Simulation summary

GGA-PBEsol run on CoNiGeSi in No. 11, +2% biaxial strain parallel to (010) finished: average volume per atom = 12.3 A^3/atom
PBE+D3(BJ) run on SeBr4 in No. 19 finished: average volume per atom = 30.8 A^3/atom [measured: SeBr4 (P31c): volume 34.18 Å³/atom (diffraction)]
GGA-PBEsol run on half-Heusler ZrCoBi, under uniaxial strain of -0.5% in the [001] direction finished: average volume per atom = 19.2 A^3/atom
EAM (force field) run on Ta in Im-3m, +1% biaxial strain in the (001) plane finished: average volume per atom = 18.2 A^3/atom [measured: unstrained Ta (Im-3m): volume 18.01 Å³/atom (diffraction)]
GGA-PBEsol run on WCrO6 in P4/mmm finished: average volume per atom = 12.8 A^3/atom
r²SCAN run on rhombohedral CsGeI3 finished: average volume per atom = 45.3 A^3/atom [measured: volume 42.79 Å³/atom (293 K, diffraction)]
r2SCAN+D3(BJ) run on AuO2F6 in P-1, +3% biaxial strain in the (001) plane finished: average volume per atom = 12.9 A^3/atom [measured: unstrained AuO2F6 (P-1): volume 13.06 Å³/atom (diffraction)]
GGA-PBEsol run on α-ThSi2-type LaSi2 in No. 141 finished: average volume per atom = 21.0 A^3/atom
LDA run on NaCl-type SnTe finished: average volume per atom = 30.5 A^3/atom [measured: volume 31.45 Å³/atom (diffraction)]
PET-OMAD-S (machine-learned potential) run on Ir3AgCu4Al8 intermetallic in No. 8, +1% biaxial strain parallel to (100) finished: average volume per atom = 14.9 A^3/atom
MACE-MPA-0 (machine-learned potential) run on Ga5AlN2P4 in Cm, -2% uniaxial strain along [010] finished: average volume per atom = 17.3 A^3/atom
GGA-PBE run on ordered Cd0.8Zn0.2Te in No. 44, -1% biaxial strain parallel to (001) finished: average volume per atom = 34.2 A^3/atom